First-principles data

Os7V2C [P-3m1] was studied in r²SCAN, where its G equals 228 GPa and its E equals 570 GPa.

Cs5CuNi2Al2O10 [P1] was studied in HSE06 (remark: the magnetic order is undecided), where its highest magnetic moment on any atom equals 0.83 μ_B, its volume magnetization μ0M equals 0.00 T and its min(E_non-FM) − EFM equals 0.0 meV per magnetic atom.

HfSc2MgDy6S14 [P2/m] was studied in r2SCAN+rVV10, where its plasma frequency anisotropy ωp,max/ωp,mid equals 5.7.

Within r²SCAN, ordered Na2AlTa0.75Nb0.25O5 [P21/m] is found to have a crystal density of 4.81 g/cm3, a decomposition energy ΔEd (compound minus competing phases) of 22 meV atom⁻¹ and a cohesive energy of the solid of 5.88 eV per atom.

Within r2SCAN+rVV10, Ba(IO3)2·H2O [C2/c] is found to have a crystal density of 4.82 g/cm3, a decomposition energy ΔEd (compound minus competing phases) of -6 meV atom⁻¹ and a cohesive energy of the solid of 3.65 eV per atom. Experimentally, it has a density of 4.657 g/cm³ (monoclinic, 291 K).

AlNb2Ti3 [P-3m1] was studied in r²SCAN, where its crystal density equals 5.77 g/cm3, its decomposition energy ΔEd (compound minus competing phases) equals 56 meV atom⁻¹, its cohesive energy of the solid equals 5.21 eV per atom and its DOS at EF equals 0.64 per eV per atom.

Within HSE06, InScSe2 [R-3m] is found to have an n-type Fermi surface complexity factor Nv*K* from HSE06 of 3.2, an effective mass m* of electrons along the axis of smallest mass from the HSE06 hybrid functional of 0.68 m_e, a me* (HSE06, heaviest direction) of 0.96 m_e, a minimum vertical separation between the two lowest conduction bands near the CBM (HSE06) of 0.21 eV, an assured electron complexity factor (HSE06) of 3.2 and an assured HSE06 electron DOS effective mass of 1.84 m_e.

A (0001)-oriented surface of beta-arsenic tritelluride [R-3m] was studied in r2SCAN+rVV10, where its E_surf equals 0.2 J m-2.

Au3Ag3Ge4Si6P12 [R3m] was studied in HSE06, where its computed smallest valence-to-conduction band separation at the same k-point equals 0.87 eV.

Within r2SCAN+rVV10, SnCoAg2S4 [I-4] is found to have a net spin moment of 0.0 Bohr magnetons per atom.

Within r²SCAN, SnIn4Cd [Cmmm] is found to have a volume of 26 Å3/atom.

Within r2SCAN+rVV10, a (010)-oriented surface of PdTl2As4Se6S2 [P-1] is found to have an E_surf of 0.3 J m-2.

Within r²SCAN, Au2PtO6 [Pnnm] is found to have a crystal density of 11.01 g/cm3, a cohesive energy of the solid of 3.35 eV per atom and a DOS at EF of 0.387 per eV per atom.

A (201)-oriented surface of CoZnS2 [P-4m2] was studied in r²SCAN (remark: may be polar), where its E_surf equals 0.8 J m-2.

YCaC [R3m] was studied in rev-vdW-DF2, where its heat of formation equals -0.1 eV per atom.

GaMn4S5 [I4/m] was studied in r²SCAN, where its highest magnetic moment on any atom equals 4.28 μ_B, its volume magnetization μ0M equals 0.00 T, its abs((N_↑ − N_↓)/(N_↑ + N_↓)) at EF equals 0.00 % and its min(E_non-FM) − EFM equals -75 meV per magnetic atom.

ordered K0.5Na0.5SbSe2 [P1] was studied in HSE06, where its computed E_gap equals 1.7 eV.

Within r2SCAN+rVV10, AlCu [Pm-3m] is found to have a volume of 13 Å3/atom. Experiment gives AlCu (C2/m) a volume of 14.03 Å³/atom (diffraction).

PtNiS2Br2 [P-3m1] was studied in r2SCAN+rVV10, where its computed E_gap equals 0.9 eV.

Ni3U [P63/mmc] was studied in r²SCAN, where its crystal density equals 12.35 g/cm3, its decomposition energy ΔEd (compound minus competing phases) equals 61 meV atom⁻¹, its cohesive energy of the solid equals 5.04 eV per atom and its DOS at EF equals 1.16 per eV per atom.

NaSbO2 (sodium antimonite) [C2/c] was studied in HSE06 with spin-orbit coupling where it matters, averaged at 300 K, over all directions, where its average hole effective mass (HSE06) equals 1.19 m_e.

RhFe2Na3As3 [Pmmn] was studied in r²SCAN, where its crystal density equals 5.02 g/cm3, its decomposition energy ΔEd (compound minus competing phases) equals 25 meV atom⁻¹, its cohesive energy of the solid equals 3.40 eV per atom and its DOS at EF equals 0.21 per eV per atom.

A (112)-oriented surface of behierite (tantalum borate) was studied in r²SCAN, where its E_surf equals 1.1 J m-2.

Within r²SCAN, InBaO [Pmma] (spin-orbit: if heavy) is found to have a r2SCAN square-wire resistivity ρ (w = 8 nm, T = 300 K, any SOC correction included) of 37.7 μΩ·cm.

AlGe8Sb [Pmn21] (wavelength: 940, thickness: 800, diameter: 10, bias: 2.8, gap: HSE06, bands: hse06) was studied in HSE06, with r2SCAN's spin-orbit correction, where its computed band gap energy Eg of the photodiode material equals 0.65 eV.

NiLi2Si [F-43m] was studied in r²SCAN, where its G equals 58 GPa and its E equals 144 GPa.

LiFe2CrRh2O8 [P43212] (temperature: 300, grain: 50) was studied in r2SCAN+U, where its four-phonon scattering fraction for heat-carrying modes at 300 K from the Boltzmann transport equation with r2SCAN+U equals 2.9 %, its thermal-conductivity-weighted median phonon mean free path Λ50 at 300 K (Boltzmann transport, r2SCAN with Hubbard U) equals 262.8 nm and its r2SCAN+U lattice thermal conductivity at 300 K for a grain size of 50 nm, normalized to the bulk value equals 23 %.

A (10-13)-oriented surface of AlYSi [P63/mmc] was studied in r²SCAN, where its E_surf equals 1.1 J m-2.

AlZr2Sc5C6O2 [I4/mmm] was studied in r²SCAN, where its heat of formation equals -1.3 eV per atom.

BaLaZrTiN4 [P4mm] was studied in r2SCAN+rVV10, where its crystal density equals 6.16 g/cm3, its decomposition energy ΔEd (compound minus competing phases) equals 118 meV atom⁻¹, its cohesive energy of the solid equals 6.17 eV per atom and its DOS at EF equals 0.46 per eV per atom.

Ca2V2O7 (calcium pyrovanadate) [C2/m] was studied in r2SCAN with the gap of HSE06, with independent particles, where its extinction coefficient k of the film at 193 nm equals 0.93 and its Re(ñ) of the film at 193 nm equals 1.87.

Within r²SCAN, Hf8C2O [C2/m] is found to have a heat of formation of -0.9 eV per atom.